GFN1-xTB (tight binding) gives tetragonal Ge (germanium) (I4/mmm, No. 139) an elastic constant C44 of 28.90 GPa, a Poisson's ratio (Voigt–Reuss–Hill average) of 0.320, a calculated Vickers hardness (empirical relation) of 4.035 GPa, a longitudinal wave speed c_L in a polycrystal of 4.619 km s⁻¹, a transverse wave speed c_T in a polycrystalline solid of 2.377 km s⁻¹ and a Debye temperature from elastic constants of 269.3 K. In experiments on Ge (Fd-3m), the Poisson's ratio is 0.28, the longitudinal speed of sound is 5.18 km/s (293 K) and the transverse speed of sound is 3.1 km/s (293 K). In experiments on Ge (diamond, Fd-3m), the Knoop hardness is 800 kgf/mm² (298 K). In experiments on Ge (phase not stated), the Debye temperature is 374 K (low temperature limit).

PBE+D3(BJ) predicts that Janus SnSSe (P3m1, No. 156) has a Hill shear modulus of 21.18 GPa, an E_Hill of 52.81 GPa, an elastic constant C11 of 113.1 GPa, an elastic constant C12 of 30.58 GPa and an elastic constant C13 of 15.39 GPa.

MACE-MPA-0 (machine-learned potential) predicts that Mn2Hg2S3Se (R3m) (remark: not the ground state) has a bulk elastic modulus of 43 GPa.

GFN1-xTB (tight binding) predicts that orthorhombic TiVN2 (Pmm2, No. 25) ((010) in-plane biaxial strain of +1%) has a volume per atom of 9 Å^3/atom.

r2SCAN gives trigonal BAlAs2 (P-3m1, No. 164) a theoretical band gap of 0.0 eV.

GLLB-SC predicts that NaBiTi2O6 (R3) (+1.6% uniaxial strain along [0001]) has a theoretical band gap of 4.5 eV. When unstrained Bi0.5Na0.5TiO3 (rhombohedral perovskite, R3c) is measured, the band gap is 3.07 eV (powder, UV-vis absorption).

MACE-MPA-0 (machine-learned potential) gives tetragonal Sr2ZrRuO6 (P4/mbm, No. 127) (-1% uniaxial deformation along [110]) a volume per atom of 13 Å^3/atom.

optB86b-vdW predicts that Hf3TiB4 (Cmmm) (at 3 GPa) has a DOS within ~0.2 eV of E_F of 0.520 states/eV per atom.

PET-OMat-S+D3(BJ) (machine-learned potential) gives hexagonal AlGa3B4N4P4 (P-6m2, No. 187) ((0001) in-plane biaxial strain of +3%) a volume per atom of 15 Å^3/atom.

PBE+D3(BJ) predicts that Hf4ZrSe10 (P-3m1) (+1.2% biaxial strain in the (0001) plane) has a theoretical band gap of 0.2 eV.

PBE gives IrNb (P4/mmm) a theoretical band gap of 0.0 eV. When IrNb (phase not stated) is measured, the band gap is 0 eV (a metal, no gap).

PET-OMat-S (machine-learned potential) predicts that rhombohedral In3Al2NSb4 (R3m, No. 160) has a volume per atom of 30 Å^3/atom.

HSE06 gives monoclinic HfZrO4 (HZO) (Pc, No. 7) ((001) in-plane biaxial strain of -1%) a theoretical E_g (direct) of 5.914 eV.

PBE gives orthorhombic SrGa2In2 (Imm2, No. 44) a volume per atom of 26 Å^3/atom.

PBE predicts that PbFCl-type BaFCl (1.5 GPa) has a hole effective mass m_h* harmonically averaged over directions of 1.582 m0.

r2SCAN+D3(BJ) predicts that VSnS2Se2 (P3m1) has a volume per atom of 22 Å^3/atom.